ZnCd$_3$Se$_4$ in I$\bar{4}$2m, 2D form, 1 layer by HSE06@PBE => calculated minimum direct energy gap 2.881 eV
2H-tungsten telluride, 2D form, 2 layers by HSE06@PBE => calculated minimum direct energy gap 1.587 eV
alpha-GeSe in Pnma by HSE06@PBE => calculated minimum direct energy gap 1.352 eV; vs experiment: smallest direct gap 1.21 eV (orthorhombic layered, 300 K, photoreflectance)
MgZnO2, (110) film, about 8 Å thick ({100} on the underlying cubic axes), with Ge for the outermost Zn by PBE0@PBE => calculated minimum direct energy gap 5.052 eV
ThOS in P4/nmm, (100) surface, 9.8 Å film by TPSS => calculated minimum direct energy gap 1.972 eV; vs experiment: bulk ThOS (P4/nmm): band gap 2.22 eV (single crystal, single-crystal optical absorption)
TiSiN$_2$O(010) surface in Cc, 11.6 Å film by PBEsol => calculated minimum direct energy gap 1.866 eV
HfZrS$_4$ in C2/m, 2D form, 1 layer by HSE06@PBE => calculated minimum direct energy gap 2.210 eV
orthorhombic cadmium metastannate(001) surface, 8.2 Å film by PBEsol => calculated minimum direct energy gap 0.787 eV; vs experiment: bulk CdSnO3 (Pnma): band gap 3.0 eV (powder)
lithium aluminum disulfide(11$\bar{2}$0) surface in R3m, 5.7 Å film by HSE06@PBE => calculated minimum direct energy gap 3.107 eV
SnPbO$_2$ in P4/nmm, 2D form, 1 layer by HSE06@PBE => calculated minimum direct energy gap 3.531 eV
PtPdSe$_4$(001) surface in P2$_1$/c, 5.9 Å film by HSE06@PBE => calculated minimum direct energy gap 1.748 eV
CsCl-type potassium chloride(110) surface, 10.6 Å film by PBE0@PBE => calculated minimum direct energy gap 6.246 eV; vs experiment: bulk KCl (rocksalt, Fm-3m): band gap 8.6 eV (80 K, direct, Γ15(3/2)-Γ1 interband threshold, optical absorption)
GeSiO$_4$ in P2$_1$/c by PBEsol => calculated minimum direct energy gap 2.539 eV
calcium nitride hydride(10$\bar{1}$0) surface in P$\bar{3}$m1, 12.0 Å film by HSE06@PBE => calculated minimum direct energy gap 1.577 eV
m-zirconium dioxide(010) surface, 10.5 Å film by RPBE => calculated minimum direct energy gap 2.285 eV; vs experiment: bulk ZrO2 (monoclinic, P21/c): smallest direct gap 5.3 eV (electron energy loss spectroscopy)
cesium hexafluorostannate(11$\bar{2}$0) surface in P$\bar{3}$m1, 6.3 Å film by HSE06@PBE => calculated minimum direct energy gap 7.705 eV
Zn2SeTe in P3m1 by SCAN => calculated minimum direct energy gap 0.901 eV; vs experiment: ZnSe0.5Te0.5 (alloy, F-43m): band gap 2.3 eV
AlGa2B3N6 in Cm, (010) surface, 4.3 Å film by PBEsol => calculated minimum direct energy gap 0.606 eV
Al$_2$GaAs$_3$ in P3m1 by PBE0@PBE => calculated minimum direct energy gap 2.525 eV
anatase titania in I4$_1$/amd by HSE06 => calculated minimum direct energy gap 3.825 eV; vs experiment: smallest direct gap 3.5 eV (anatase)
ScLuO$_3$ in C2/m by PBEsol => calculated minimum direct energy gap 3.835 eV
hafnium titanate(100) surface in I$\bar{4}$m2, 7.8 Å film by HSE06 => calculated minimum direct energy gap 5.027 eV
In$_2$AlPAs$_2$(11$\bar{2}$0) surface in P3m1, 6.3 Å film by PBEsol+D3 => calculated minimum direct energy gap 0.719 eV
zinc-blende aluminum arsenide(110) surface, 10.1 Å film by HSE06@PBE => calculated minimum direct energy gap 1.984 eV; vs experiment: bulk AlAs (F-43m): smallest direct gap 3.02 eV
PdPtSe$_2$S$_2$ in P$\bar{1}$ by GLLB-SC => calculated minimum direct energy gap 1.273 eV
SiH in P-3m1, sheet, 4 layers by HSE06@PBE => calculated minimum direct energy gap 2.922 eV
rubidium hexafluorostannate(10$\bar{1}$0) surface in P$\bar{3}$m1, 21.4 Å film by HSE06@PBE => calculated minimum direct energy gap 7.572 eV
t-tellurium(0001) surface, 11.9 Å film by HSE03 (remark: doubtful) => calculated minimum direct energy gap 0.859 eV; vs experiment: bulk Te (P3121): band gap 0.33 eV (0 K)
InGa$_2$Sb$_3$(100) surface in Imm2, 6.6 Å film by PBEsol (remark: doubtful: the gap is so narrow that the bands may be crossed or inverted) => calculated minimum direct energy gap 0.478 eV
hexagonal diamond Si in P63/mmc by PBE0@PBE => calculated minimum direct energy gap 2.256 eV; vs experiment: Si (Fd-3m): smallest direct gap 3.48 eV
Mg$_3$ZnO$_4$(100) surface in I4/mmm, 8.5 Å film by HSE06@PBE => calculated minimum direct energy gap 4.426 eV
magnesium germanium nitride(11$\bar{2}$0) surface in P3m1, 8.0 Å film by PBE+D3(BJ) => calculated minimum direct energy gap 0.821 eV; vs experiment: MgGeN2 (Pna21): band gap 4.28 eV (film, optical transmittance)